First-principles data

Q: What does diffusion Monte Carlo on cohesion (with LDA's fixed nodes) give for SrMg2P2 [P-3m1]?
A: The DMC cohesive energy is 3.38 eV per atom.

Q: What does r²SCAN give for SrRhGe2 [Cmcm]?
A: The magnetic moment per atom is 0.00 μ_B/atom.

Q: What does HSE give for La3YO6 [R-3]?
A: The magnetic moment per atom is 0.00 μ_B/atom.

Task: estimate the r²SCAN+rVV10 result for NaCl-type silicon monotelluride.
Answer: mean atomic volume 23.9 Å3/atom

Task: estimate the r²SCAN+rVV10 result for Ag2HgTeBr2 [Cmc21].
Answer: calculated density 6.97 g/cm3, decomposition energy (negative if stable) 33 meV/atom and cohesive energy 2.43 eV per atom

Task: estimate the r²SCAN result for LiCaAs [Pnma].
Answer: mean atomic volume 20.5 Å3/atom

Task: estimate the r²SCAN result for SmMn7O12 [Im-3].
Answer: formation energy from the elements -2.31 eV per atom

Task: estimate the HSE06+D3 result for MnCr2O8 [P-3].
Answer: calculated band gap 2.92 eV

Task: estimate the r²SCAN result for Ti2V3C4 [C2/m].
Answer: bulk modulus B 230 GPa

Task: estimate the r²SCAN result for the (211) surface of K5Te3 [I4/m].
Answer: surface energy per unit area 0.28 J m⁻²

Q: What does r²SCAN+rVV10 give for Cs2NaSb [Cmcm]?
A: The formation energy from the elements is -0.56 eV per atom.

Q: What does r²SCAN give for the (001) face of Mn2FeAl3 [P4/mmm]?
A: The surface energy per unit area is 2.25 J m⁻².

Q: What does r²SCAN give for Cs2LiVO4 [Cmc21]?
A: The G is 12 GPa and the modulus of elasticity in tension is 32 GPa.

Q: What does r²SCAN+rVV10 give for K2NiF4-type distrontium titanate?
A: The magnetic moment per atom is 0.00 μ_B/atom.

Q: What does r²SCAN give for CsInH4 [I41/amd]?
A: The mean atomic volume is 20.8 Å3/atom.

Task: estimate the G0W0@r²SCAN result for SrWN3 [P1].
Answer: calculated minimum direct gap minus fundamental gap from G0W0, excluding exciton binding 0.22 eV

Q: What does r²SCAN give for the (10-11) face of Ta2AuAl3 [P63/mmc]?
A: The surface energy per unit area is 2.13 J m⁻².

Q: What does r²SCAN+DMFT at 600 K, paramagnetic give for α-manganese(II) molybdate (double counting: following, bands: r2scan, kelvin: 600)?
A: The DMFT band gap in the paramagnetic phase is 2.51 eV, the max. long-lived local moment mz (DMFT, PM phase) is 4.80 μ_B and the maximum instantaneous local moment along a single axis (DMFT) is 4.82 μ_B.

Q: What does r²SCAN give for cubic perovskite BaNbO3 [Pm-3m]?
A: The calculated band gap is 0.00 eV.

Q: What does diffusion Monte Carlo on cohesion (with LDA's fixed nodes) give for CdI2-type silicon(IV) sulfide?
A: The DMC cohesive energy is 4.11 eV per atom.
In experiments on SiS2 (Ibam), the cohesive energy is 4.21 eV per atom (heats of formation).

Task: estimate the vdW-DF3-opt2 result for SiAsS [Pnna].
Answer: mean atomic volume 22.8 Å3/atom

Task: estimate the r²SCAN+rVV10 result for PdAs2 [Pa-3].
Answer: mean atomic volume 18.1 Å3/atom
Experimentally, it has a volume of 17.81 Å³/atom (diffraction).

Task: estimate the r²SCAN+rVV10 result for BiInO3 [Pna21].
Answer: calculated density 8.87 g/cm3, decomposition energy (negative if stable) 20 meV/atom and cohesive energy 4.36 eV per atom

Q: What does HSE give for K2Te2 [P63/mmc]?
A: The E (HSE06) is 17 GPa, the G is 6.6 GPa, the bulk modulus calculated with the HSE06 hybrid functional is 12 GPa and the Poisson's ratio ν (polycrystalline) is 0.268.